Calculations on Pb3Zr2O7 (#139) (P = 6 GPa) with r²SCAN yield a relative change in volume ΔV/V0 of -3.682 %.
Calculations on Ga3AlAs4 (Cm) (+4.5% uniaxial strain along [001]) with PBE yield an electron effective mass m* of 0.04 m0.
With HSEsol, we obtain for KTiS2 (#166) a net magnetization of 0.25 μB per atom.
Calculations on Na3Li3MnO4 (#186) with PBE+U yield an average volume per atom of 11.7 Å³/atom.
Calculations on SnZnS2 (P-6m2) with rev-vdW-DF2 (remark: doubtful) yield a hole effective mass (harmonic mean over directions) of 1.300 m0.
Calculations on pyrite-type zinc diselenide with HSE06 yield a theoretical Eg^dir of 1.835 eV.
Calculations on Cs2MoTlF6 (#225) with PW91 yield a net magnetization of 0.30 μB per atom.
Calculations on Ge2SiN4 (Pm) with PBEsol yield a lattice parameter a of 7.907 Å, a cell length b of 3.024 Å, a lattice constant c of 7.913 Å, a D_calc of 4.647 g cm⁻³, an average nearest-neighbor distance ⟨dNN⟩ of 1.786 Å and a conventional-cell β of 120.0 degrees.
With r²SCAN, we obtain for Cd3SnSe2Te2 (#47) (in the unit cell of Pb3SnSe2Te2) an average nearest-neighbor distance ⟨dNN⟩ of 3.139 Å and a mean distance d_avg of the 6 nearest atoms from the Cd site of 3.157 Å.
With LDA, we obtain for Pt3S2Se4 (#8) (uniaxial strain ∥ [001]: +2%, transverse dimensions constant) a theoretical bandgap energy of 0.00 eV.
Calculations on NbIrCo2 (#123) with LDA yield a softest optical mode frequency at q = 0 (negative if unstable) of 150.7 cm^-1.
With PBE, we obtain for Sc3Fe4Si4 (Immm) a net magnetization of 0.00 μB per atom.
With PW91, we obtain for ZnMn2Se4 (#227) (+1.5% [001] uniaxial strain) a net magnetization of 1.13 μB per atom.
Calculations on TiTaCo6 (#123) with MACE-MPA-0 (machine-learned potential) yield an enthalpy of formation of -0.25 eV atom⁻¹.
Calculations on delta-molybdenum mononitride (#186) (under biaxial strain of +1.5% in the (0001) plane, other dimensions fixed) with r²SCAN yield an electronic density of states near the Fermi level (within about 0.4 eV) of 0.361 states/eV per atom, an energy difference ΔE with respect to the unstrained lattice of 9.957 meV atom⁻¹ and a mean in-plane normal stress in the tension-positive convention of 10.35 GPa.
In the lab, unstrained NaFeO2 (R-3m) shows a saturation moment per atom of 1.25 μB (in a saturating field, pulsed-field magnetization to 25 T). Calculations on sodium ferrite (#12) (-2% [001] uniaxial strain) with r²SCAN yield a net magnetization of 0.00 μB per atom.
In the lab, InN (F-43m) shows a highest zone-centre phonon of 457 cm⁻¹ (film, Raman scattering). Calculations on wurtzite InN (P63mc) (+2% biaxial strain in the (0001) plane) with GFN1-xTB (tight binding) (remark: without LO-TO splitting) yield a highest Γ-point phonon frequency of 419 cm^-1.
With r²SCAN, we obtain for B1 zirconium(III) nitride (remark: without LO-TO splitting) a highest Γ-point phonon frequency of 488 cm^-1.
With r²SCAN, we obtain for Zn2HfSnO6 (#146) (P = 4 GPa) a lattice parameter a of 5.247 Å, a lattice constant c of 14.06 Å, a D_calc of 7.785 g cm⁻³ and an average nearest-neighbor distance ⟨dNN⟩ of 1.992 Å.
In the lab, CoCr2O4 (Fd-3m) shows a volume of 10.34 Å³/atom (diffraction). With rigid-ion Morse (force field), we obtain for cobalt(II) chromite (#216) an average volume per atom of 10.5 Å³/atom.
When unstrained MgO (Fm-3m) is measured, the band gap is 7.7 eV (direct, optical). With LAK, we obtain for MgO (P42/mnm) (-1% uniaxial strain along [001]) a theoretical bandgap energy of 4.29 eV.
Measurements on Li9Ge4 (Cmcm) find a volume of 16.61 Å³/atom (diffraction). With PBE, we obtain for Li9Ge4 (P63/mmc) an average volume per atom of 15.9 Å³/atom.
With SCAN, we obtain for Hf4TiN5 (#12) (+3% shear, axes [010] and [001]) an electronic density of states near the Fermi level (within about 0.2 eV) of 0.342 states/eV per atom, an energy difference ΔE with respect to the unstrained lattice of 6.513 meV atom⁻¹ and a shear stress of 6.205 GPa.
Calculations on VWGe4 (#26) with PBE yield an electronic density of states near the Fermi level (within about 0.4 eV) of 0.416 states/eV per atom.
Measurements on unstrained CaMg2As2 (Al2CaSi2 type, P-3m1) find a = 4.34, c = 7.13 Å (X-ray diffraction) and a density of 3.4 g/cm³ (X-ray density). Calculations on CaMg2As2 (#164) ((0001)-plane biaxial strain: -0.8%) with PBEsol yield a lattice parameter a of 4.303 Å, a lattice constant c of 7.076 Å, a D_calc of 3.491 g cm⁻³, an average nearest-neighbor distance ⟨dNN⟩ of 2.707 Å, a minimum first-shell coordination distance d_min of As of 2.624 Å and a maximum distance from As to its first-shell neighbors of 3.037 Å.
With PBE, we obtain for Ag2PdP2O7 (#15) ((010)-plane biaxial strain: -1%) a theoretical Eg^dir of 1.222 eV.
Calculations on In2Ga3N2As3 (Imm2) (+1% uniaxial strain along [100]) with PBE yield a lattice parameter a of 3.919 Å, a cell length b of 3.879 Å, a lattice constant c of 26.77 Å, a D_calc of 5.643 g cm⁻³, an average nearest-neighbor distance ⟨dNN⟩ of 2.324 Å and a minimum first-shell coordination distance d_min of As of 2.441 Å.
In experiments on CdS (P63mc), the shear modulus is 15 GPa (hexagonal, 293 K, polycrystal average from single-crystal data), the Young's modulus is 45 GPa, the C11 is 84.31 GPa (wurtzite, single crystal, 300 K, adiabatic), the C12 is 58.1 GPa (hexagonal, single crystal), the C13 is 48 GPa (greenockite, single crystal) and the C33 is 91.8 GPa (wurtzite). With PET-MAD-S 1.6 (machine-learned potential), we obtain for wurtzite CdS (P63mc) a Hill-averaged shear modulus GH of 14.94 GPa, an aggregate Young's modulus Y (VRH) of 41.46 GPa, an elastic stiffness constant C11 of 83.64 GPa, an elastic stiffness constant C12 of 54.56 GPa, an elastic stiffness constant C13 of 46.13 GPa and an elastic stiffness constant C33 of 90.24 GPa.
With PET-MAD-S 1.6 (machine-learned potential), we obtain for Cs2NaBiI6 (#225) ((111)-plane biaxial strain: -1.5%) an average volume per atom of 46.1 Å³/atom.
Calculations on fcc Ir (Fm-3m) with AM05 yield an electronic density of states near the Fermi level (within about 0.2 eV) of 0.915 states/eV per atom and a mean magnitude of the group velocity on the Fermi surface of 7.875 10⁵ m/s.
With MACE-MPA-0+D3(BJ) (machine-learned potential), we obtain for Cs2CdSeSO6 (#166) (R-3m-ordered, unlike-pair fraction 100%) an enthalpy of formation of -1.61 eV atom⁻¹.
With LAK, we obtain for AuCu3Sn4 (P2/m) a theoretical bandgap energy of 0.00 eV.